{"formula": "PbNb2O6", "sg": "C2/m", "observed": "PbNb2O6 (changbaiite, R3m): refractive index = 2.485 (at 589 nm, in the basal plane)", "xc": "DFT-r2SCAN", "lowest ω_opt(Γ) (< 0 if imaginary) [cm^-1]": 51.19, "mean electronic dielectric constant ε∞": 4.782, "mean long-wavelength refractive index": 2.187}
{"formula": "GaAlN2", "sg": "P4/nmm", "case": "pressure: 8 GPa", "xc": "rVV10", "cell volume per atom [Å^3/atom]": 9.0}
{"formula": "Sc2NiAs", "sg": "Amm2", "case": "-3% biaxial strain in the (001) plane", "xc": "DFT-r2SCAN", "lattice constant a [angstrom]": 3.720, "b [angstrom]": 3.594, "lattice parameter c [angstrom]": 10.16, "density [g/cm³]": 5.465, "average nearest-neighbor distance [angstrom]": 2.569, "shortest center-to-vertex distance in the Sc coordination polyhedron [angstrom]": 2.647}
{"formula": "ScPdP", "sg": "F-43m", "xc": "vdW-DF-cx", "enthalpy of formation [eV/atom]": -1.07}
{"formula": "LiYOSe", "sg": "R3m", "xc": "WC", "remark": "doubtful", "hole effective mass mh* harmonically averaged over directions [m₀]": 0.518}
{"formula": "TaV3Ga2C2", "sg": "P3m1", "xc": "MACE-MPA-0 (machine-learned potential)", "lowest ω_opt(Γ) (< 0 if imaginary) [cm^-1]": 78.63}
{"formula": "HgZn3Se4", "sg": "P3m1", "xc": "PET-OMAD-S (machine-learned potential)", "cell volume per atom [Å^3/atom]": 23.9}
{"formula": "Li2SiS3", "sg": "Cc", "xc": "DFT-HSE06", "enthalpy of formation [eV/atom]": -1.17}
{"formula": "NaAlTe2", "sg": "C2", "xc": "DFT (LDA)", "average electron effective mass [m₀]": 0.77}
{"formula": "zinc blende InN", "case": "pressure: 7.5 GPa", "observed": "InN (P63mc) at ambient pressure: volume = 15.39 Å³/atom (diffraction)", "xc": "GFN1-xTB (tight binding)", "cell volume per atom [Å^3/atom]": 16.0}
{"formula": "Ba2IrNiO6", "sg": "Fm-3m", "xc": "MACE-MPA-0 (machine-learned potential)", "GH [GPa]": 60.03, "Young's modulus (Voigt–Reuss–Hill average) [GPa]": 154.7, "C11 [GPa]": 185.0, "C12 [GPa]": 90.50, "C44 [GPa]": 70.45, "Poisson's ratio (Hill)": 0.289}
{"formula": "KSrCO3F", "sg": "P-6m2", "case": "-1% biaxial strain parallel to (0001)", "observed": "unstrained KSrCO3F (P-6m2): optical gap = 6.36 eV (single crystal, UV transmission cut-off wavelength)", "xc": "HSE06@PBE", "calculated band gap [eV]": 5.99}
{"formula": "MnNi3", "sg": "R-3m", "observed": "MnNi3 (Pm-3m): volume = 11.60 Å³/atom (diffraction)", "xc": "DFT-r2SCAN", "cell volume per atom [Å^3/atom]": 11.2}
{"formula": "Sn3GeSi6", "sg": "R3m", "xc": "optB88-vdW", "remark": "doubtful: it includes the strain energy of another functional's geometry", "enthalpy of formation [eV/atom]": 0.17}
{"formula": "Zn4S2SeTe", "sg": "Amm2", "xc": "DFT-PBEsol", "cell volume per atom [Å^3/atom]": 22.0}
{"formula": "ScAlO3", "sg": "P2_1/m", "case": "+3% (100) biaxial strain, out-of-plane dimension fixed", "xc": "DFT (LDA)", "strain energy Es [meV per atom]": 23.33, "avg. in-plane stress (+ = tension) [GPa]": 10.26}
{"formula": "BeMg3S3Se", "sg": "R3m", "xc": "DFT-r2SCAN", "remark": "without LO-TO splitting", "highest optical phonon frequency at Γ [cm^-1]": 603}
{"formula": "MgTeO4", "sg": "I-4", "xc": "DFT-r2SCAN", "calculated band gap [eV]": 3.77}
{"formula": "Rb2YScS4", "sg": "P2/m", "xc": "MACE-MPA-0 (machine-learned potential)", "K0 [GPa]": 42}
{"formula": "ZrRuPdGa", "sg": "I-4m2", "xc": "DFT-PBEsol", "cell volume per atom [Å^3/atom]": 15.5}
{"formula": "NbP2", "sg": "C2/m", "xc": "DFT-PBEsol", "lowest ω_opt(Γ) (< 0 if imaginary) [cm^-1]": 165.5}
{"formula": "MgZn4Te5", "sg": "I-4", "xc": "DFT-HSE06", "calculated band gap [eV]": 2.53}
{"formula": "Sc3Co2PdAg3Zn3", "sg": "Imm2", "xc": "PET-OMat-S (machine-learned potential)", "speed of sound (shear waves, polycrystal) [km/s]": 1.565, "elastic Debye temperature θD [K]": 208.4}
{"formula": "Pt2AuZn3", "sg": "P4/mmm", "case": "pressure: 1.5 GPa", "xc": "DFT-r2SCAN", "lowest ω_opt(Γ) (< 0 if imaginary) [cm^-1]": 44.61}